Computed values

Q: What does PBE give for B4 Co3 Ni5 (space group Amm2) (pressure: 4 GPa)?
A: The mean density of states in a window of roughly ±0.4 eV centred on EF is 0.900 states/eV per atom, the electron spin polarization in an energy window around EF is -19.33 % and the maximum local spin moment is 0.608 μB.

Task: estimate the PBE result for Fe1 Mn1 Ni2 P2 (space group Pmn2_1) (-1% strain applied along the [100] axis).
Answer: mean density of states in a window of roughly ±0.4 eV centred on EF 0.698 states/eV per atom, electron spin polarization in an energy window around EF -51.49 %, maximum local spin moment 2.112 μB, energy relative to the unstrained structure 0.619 meV atom⁻¹ and uniaxial stress (tension positive) -1.719 GPa

Task: estimate the PBE result for Hf2TaCN2 (space group Pm).
Answer: mean density of states in a window of roughly ±0.4 eV centred on EF 0.278 states/eV per atom

Task: estimate the PBEsol result for Ti3C2Ge (space group P63/mmc) (+1.6% biaxial strain in the (0001) plane) (remark: doubtful: the average over energy may be far from the value at the Fermi level itself, and can even change the other way).
Answer: mean density of states in a window of roughly ±0.4 eV centred on EF 0.312 states/eV per atom

Q: What does PBE give for C2 Cr1 Ti1 (space group P4/mmm)?
A: The mean density of states in a window of roughly ±0.4 eV centred on EF is 0.631 states/eV per atom, the electron spin polarization in an energy window around EF is 44.53 % and the maximum local spin moment is 1.364 μB.

Q: What does optB86b-vdW give for Pt1 Sb2 (space group P31m) (keeping the PtBi2 lattice)?
A: The mean density of states in a window of roughly ±0.4 eV centred on EF is 0.440 states/eV per atom.

Q: What does rev-vdW-DF2 give for Pd1 Se2 (space group Pbca) (remark: doubtful: the cell's symmetry or starting geometry may have kept it from a lower structure)?
A: The mean density of states in a window of roughly ±0.4 eV centred on EF is 0.585 states/eV per atom.

Task: estimate the TPSS result for Co2 Pd1 Pt1 (space group Cmmm) (ISPIN = 1).
Answer: mean density of states in a window of roughly ±0.4 eV centred on EF 2.259 states/eV per atom

Task: estimate the r2SCAN result for δ-TaN (space group Fm-3m).
Answer: mean density of states in a window of roughly ±0.4 eV centred on EF 0.410 states/eV per atom

Task: estimate the AM05 result for monoclinic Nb6C5 ((001) in-plane biaxial strain of -2.4%).
Answer: mean density of states in a window of roughly ±0.4 eV centred on EF 0.327 states/eV per atom

As measured, C1 Mn3 Sn1 (cubic antiperovskite, Pm-3m) has an ordered moment of 2.3 μB (for Mn, 6 K, neutron powder diffraction).
Q: What does LAK give for C1 Mn3 Sn1 (space group P-4m2)?
A: The mean density of states in a window of roughly ±0.4 eV centred on EF is 0.459 states/eV per atom and the maximum local spin moment is 3.220 μB.

Task: estimate the r²SCAN+rVV10 result for Mo3 S5 Ta1 Te3 (space group Pm) ((001) in-plane biaxial strain of -2.4%).
Answer: mean density of states in a window of roughly ±0.4 eV centred on EF 0.247 states/eV per atom

Task: estimate the LDA result for Cu2 S6 Te1 V3 (space group P-62m).
Answer: mean density of states in a window of roughly ±0.4 eV centred on EF 0.424 states/eV per atom

Task: estimate the rev-vdW-DF2 result for Co1 Ni2 Pd1 Si8 (space group Cm).
Answer: mean density of states in a window of roughly ±0.4 eV centred on EF 0.217 states/eV per atom

Task: estimate the PW91 result for B3 C3 Mo1 Nb5 (space group P3m1) (pressure: 2.5 GPa).
Answer: mean density of states in a window of roughly ±0.4 eV centred on EF 0.437 states/eV per atom

Task: estimate the PBE+rVV10L result for O4 Pd3 Zn1 (space group Pm-3n).
Answer: mean density of states in a window of roughly ±0.4 eV centred on EF 0.222 states/eV per atom

Task: estimate the r²SCAN+SOC result for Si2 Ta1 Ti1 (space group Pm) (pressure: 2.5 GPa).
Answer: mean density of states in a window of roughly ±0.4 eV centred on EF 0.482 states/eV per atom

Q: What does RPBE give for Nb1 S3 Se5 W3 (space group Cm) (-1.5% strain applied along the [001] axis) (remark: doubtful)?
A: The mean density of states in a window of roughly ±0.4 eV centred on EF is 0.269 states/eV per atom.

Q: What does PBE+D3(BJ) give for Mo1 S4 Sn1 (space group P2_1/m) (-1.5% (001) biaxial strain, out-of-plane dimension fixed)?
A: The mean density of states in a window of roughly ±0.4 eV centred on EF is 0.241 states/eV per atom, the energy relative to the unstrained structure is 5.976 meV atom⁻¹ and the half-trace of the in-plane stress tensor (compression negative) is -3.188 GPa.

Q: What does r²SCAN+D3(BJ)-ATM give for filled skutterudite LaRu4P12 (-1% strain applied along the [001] axis)?
A: The mean density of states in a window of roughly ±0.4 eV centred on EF is 0.194 states/eV per atom, the energy relative to the unstrained structure is 1.247 meV atom⁻¹ and the uniaxial stress (tension positive) is -2.673 GPa.

Task: estimate the LDA result for Cu1 In5 Se8 (space group F-43m).
Answer: mean density of states in a window of roughly ±0.4 eV centred on EF 0.246 states/eV per atom

Q: What does PBE+D3(BJ) give for MoReS4 (space group P-3m1)?
A: The mean density of states in a window of roughly ±0.4 eV centred on EF is 0.450 states/eV per atom.

Task: estimate the r2SCAN result for Al10 Nb1 W1 (space group P312) (+3% (0001) biaxial strain, out-of-plane dimension fixed) (remark: doubtful).
Answer: mean density of states in a window of roughly ±0.4 eV centred on EF 0.287 states/eV per atom

Task: estimate the PBE result for Al1 Nb5 Ru7 Ti1 (space group Amm2) (+3% strain applied along the [010] axis) (remark: doubtful: the average over energy may be far from the value at the Fermi level itself, and can even change the other way).
Answer: mean density of states in a window of roughly ±0.4 eV centred on EF 0.779 states/eV per atom

Q: What does PBE give for Co1 Mn3 Ni8 (space group Pmmm)?
A: The mean density of states in a window of roughly ±0.4 eV centred on EF is 1.076 states/eV per atom, the electron spin polarization in an energy window around EF is 14.77 % and the maximum local spin moment is 3.047 μB.

Q: What does revPBE give for La4 Rh3 (space group I-43d) ((110) in-plane biaxial strain of +1.5%)?
A: The mean density of states in a window of roughly ±0.4 eV centred on EF is 0.585 states/eV per atom.

Q: What does PBEsol give for S2 Se2 Ta1 W1 (space group Pm)?
A: The mean density of states in a window of roughly ±0.4 eV centred on EF is 0.345 states/eV per atom.

Q: What does LAK give for O4 Ru1 Ta1 (space group P2_1/c) (remark: doubtful)?
A: The mean density of states in a window of roughly ±0.4 eV centred on EF is 0.325 states/eV per atom and the electron spin polarization in an energy window around EF is -91.67 %.

Task: estimate the r²SCAN+rVV10 result for Au1 Cu3 Sn4 (space group C2) ((001) in-plane biaxial strain of -0.5%).
Answer: mean density of states in a window of roughly ±0.4 eV centred on EF 0.314 states/eV per atom

Q: What does LAK give for WSb2 (space group Fdd2) (on the lattice of CrSb2)?
A: The mean density of states in a window of roughly ±0.4 eV centred on EF is 0.541 states/eV per atom.

Q: What does LDA give for Nb3C2 (space group Pnma)?
A: The mean density of states in a window of roughly ±0.4 eV centred on EF is 0.496 states/eV per atom.

Task: estimate the optB88-vdW result for C5 Ge2 Sn5 (space group P3m1) (pressure: 1 GPa).
Answer: mean density of states in a window of roughly ±0.4 eV centred on EF 0.288 states/eV per atom